Computed values

Within CHGNet 0.3.0 (machine-learned potential), rutile-type magnesium difluoride (+1.6% isotropic strain within the (001) plane) is found to have a mean atomic volume of 11.6 Å³ per atom. Experiment gives unstrained MgF2 (P42/mnm) a volume of 10.87 Å³/atom (diffraction).
Within DFT-r2SCAN, PbSiGe2 (P-4m2, #115) is found to have a mean atomic volume of 26.0 Å³ per atom.
Within DFT-PBEsol, Cd2SSe (R3m, #160) is found to have a mean atomic volume of 26.5 Å³ per atom.
Within SevenNet-0+D3(BJ) (machine-learned potential), BiSb3SeTe5 (Cm, #8) is found to have a mean atomic volume of 31.0 Å³ per atom.